Simulation summary

crystal	space group	case	functional	result	measured
AuAg2	P-3m1	In_Ag, 25% In	GGA-PBE	a 3.030 Å; c 7.136 Å; ⟨d⟩ from the doped site to its 12 NNs 3.038 Å; relative change in mean atomic volume 6.059 %	-
Ti2WAl9	P4/mmm	Ge_Al (site 3 of 4), 1 in 18	GGA-PBEsol	a 3.964 Å; c 11.67 Å; ⟨d⟩ from the doped site to its 12 NNs 2.810 Å; relative change in mean atomic volume -0.006 %	-
PdCo5	P-6m2	-	GGA-PBE	a 2.570 Å; c 12.30 Å	-
Ti2Pd3	Cmcm	-	GGA-PBEsol	a 14.09 Å; b 4.690 Å; c 4.565 Å; crystal density 9.135 g/cm³; mean nearest-neighbour distance 2.615 Å; separation of the closest pair of atoms 2.594 Å	a = 14.33, b = 4.64, c = 4.61 Å (diffraction, on the paper's own axes)
MnFe5Se6	P-3m1	-	DFT-LDA	a 3.483 Å; c 15.52 Å	-
SnCSi2O8	C2	-	GGA-PBE	a 6.568 Å; b 6.531 Å; c 7.128 Å; crystal density 3.420 g/cm³; mean nearest-neighbour distance 1.566 Å; mean C–neighbor distance (4 nearest neighbors) 1.396 Å	-
TeSe5	C2	-	PBE+D3(BJ)	a 7.142 Å; b 4.062 Å; c 10.55 Å	-
Li3Cl2Br	P3m1	S_Br (site 2 of 2), 1 in 8	GGA-PBE	a 3.992 Å; c 19.50 Å; ⟨d⟩ from the doped site to its 4 NNs 2.462 Å; relative change in mean atomic volume -0.700 %	-